{"compound": "CdPtF6", "space_group": "R-3", "method": "r2SCAN", "volume [Å³ per atom]": 13.8, "experimental value": "volume 13.82 Å³/atom (diffraction)"}
{"compound": "Li2CuTaTe4", "space_group": "P222", "method": "r2SCAN+rVV10", "formation energy [eV per atom]": -0.56}
{"compound": "HfTaB4", "space_group": "Immm", "method": "r2SCAN", "volume [Å³ per atom]": 9.5}
{"compound": "Sr3Mg3Sb4", "space_group": "I-43d", "method": "HSE06", "theoretical least direct gap [eV]": 1.36}
{"compound": "Cs4BSe2I3", "space_group": "P-62m", "system": "nonmagnetic calculation", "method": "r2SCAN", "density [g/cm³]": 3.60, "cohesive energy [eV/atom]": 3.15}
{"compound": "YBiTe3", "space_group": "P21/m", "method": "r2SCAN+rVV10", "formation energy [eV per atom]": -0.94}
{"compound": "Sc2Rh5PdB2", "space_group": "P4/mmm", "method": "r2SCAN", "theoretical band gap [eV]": 0.00}
{"compound": "caesium sulfate", "space_group": "Pnma", "method": "r2SCAN0", "theoretical least direct gap [eV]": 8.28, "density [g/cm³]": 4.28, "energy above competing phases [meV/atom]": -219, "experimental value": "density 4.243 g/cm³ (orthorhombic, single crystal, 293 K)"}
{"compound": "Re2B", "space_group": "P63/mmc", "method": "r2SCAN", "density [g/cm³]": 17.74, "cohesive energy [eV/atom]": 7.32, "states at Fermi level [per eV per atom]": 0.525}
{"compound": "Cs2AgNbSe4", "space_group": "Fddd", "method": "r2SCAN+rVV10", "volume [Å³ per atom]": 50.0}
{"compound": "KV3As5", "space_group": "P6/mmm", "method": "the learned potential PET-OMATPES, at its own relaxed structure and not DFT's", "volume in a learned potential, at its own relaxed structure [Å³ per atom]": 21.81, "formation energy in a learned potential, at its own relaxed structures [eV per atom]": -0.465, "energy above rivals in a learned potential, at its own relaxed structures [meV per atom]": 122}
{"compound": "SbBO3", "space_group": "P213", "method": "r2SCAN", "density [g/cm³]": 2.47, "energy above competing phases [meV/atom]": 39, "cohesive energy [eV/atom]": 5.40}
{"compound": "LaIrB", "space_group": "P4/nmm", "system": "no spin", "method": "PBE", "formation energy [eV per atom]": -0.53}
{"compound": "cubic MnZrF6", "space_group": "Fm-3m", "method": "r2SCAN", "volume [Å³ per atom]": 17.4}
{"compound": "KFe2AsO5", "space_group": "R3", "method": "r2SCAN", "formation energy [eV per atom]": -1.60}
{"compound": "Ba2PtTiSe6", "space_group": "P-3m1", "method": "r2SCAN+rVV10", "formation energy [eV per atom]": -1.45}
{"compound": "Os2SiB2", "space_group": "I4/mmm", "method": "r2SCAN", "magnetic moment [μB per atom]": 0.00}
{"compound": "NaInSnS4", "space_group": "P4122", "method": "r2SCAN", "density [g/cm³]": 3.84, "energy above competing phases [meV/atom]": 46, "cohesive energy [eV/atom]": 3.46, "experimental value": "NaInSnS4 (hexagonal): density 3.102 g/cm³ (X-ray density)"}
{"compound": "Ba2CrRuO6", "space_group": "Fm-3m", "method": "r2SCAN", "density [g/cm³]": 6.93, "energy above competing phases [meV/atom]": 37, "cohesive energy [eV/atom]": 5.47}
{"compound": "KTaSe3", "space_group": "Pnma", "method": "HSE06", "theoretical band gap [eV]": 0.00}
{"compound": "CrICl2", "space_group": "C2/m", "method": "r2SCAN+U", "formation energy [eV per atom]": -1.13, "experimental value": "CrICl2 (phase not stated): formation enthalpy -100 kcal/mol, or -1.08 eV/atom (298 K)"}
{"compound": "BaCoNi4As3", "space_group": "Cmcm", "method": "r2SCAN", "magnetic moment [μB per atom]": 0.00}
{"compound": "Cr2AlB2 MAB phase", "method": "r2SCAN", "formation energy [eV per atom]": -0.39}
{"compound": "Sr12Pd7", "space_group": "P-6", "method": "r2SCAN", "density [g/cm³]": 4.92, "energy above competing phases [meV/atom]": 77, "cohesive energy [eV/atom]": 3.07, "states at Fermi level [per eV per atom]": 0.54}